First-principles data

According to r2SCAN+rVV10, TaTi₂Al₄ (I4/mmm, No. 139) has an average volume per atom of 16 Å³ per atom.
At the PBEsol+D3(BJ) level, Li₂CdSnS₄ (I4̄2m, No. 121) ((001) in-plane biaxial strain of +3%) shows an average volume per atom of 22 Å³ per atom. When unstrained Li2CdSnS4 (Pmn21) is measured, the volume is 22.48 Å³/atom (296 K, diffraction).
At the GGA-PBEsol level, Zr₅Co (P4/mmm, No. 123) shows an average volume per atom of 20 Å³ per atom.
At the r2SCAN+SOC level, V₆IrAl (Pm3̄, No. 200) shows an average volume per atom of 13 Å³ per atom.